Calculated properties

formula  symmetry  method  remark  bulk modulus B0 [GPa]  observed
CuCo  R-3m  MEAM (force field)  -  197  -
Sr6N2BiP  Fm-3m  DFT-r2SCAN  -  51  -
wurtzite InP  P63mc  DFT-r2SCAN  -  68  InP (F-43m): bulk modulus = 71 GPa (from measured elastic constants)
YScN2  P3m1  MACE-MPA-0 (machine-learned potential)  doubtful  134  -
BiMgK  P4/nmm  PET-OMat-S (machine-learned potential)  -  19  -
HfMgSi  P63/mmc  DFT-PBEsol  -  108  -
Ni2W3  P4/mmm  SevenNet-0 (machine-learned potential)  -  297  -
GeCr2SiSe6  R3  rVV10  -  38  -
Ni2PtCoSi4  Pm  GFN1-xTB (tight binding)  doubtful: it relaxed to a cell whose proportions differ from the given one's by over 8%  124  -
Al3Sb2As  P3m1  DFT-PBE  -  54  -
Ni3Pd2PtFe2  Pmm2  PET-OMat-S (machine-learned potential)  -  121  -
ZrNb3C2  Cm  PET-OMat-S (machine-learned potential)  -  178  -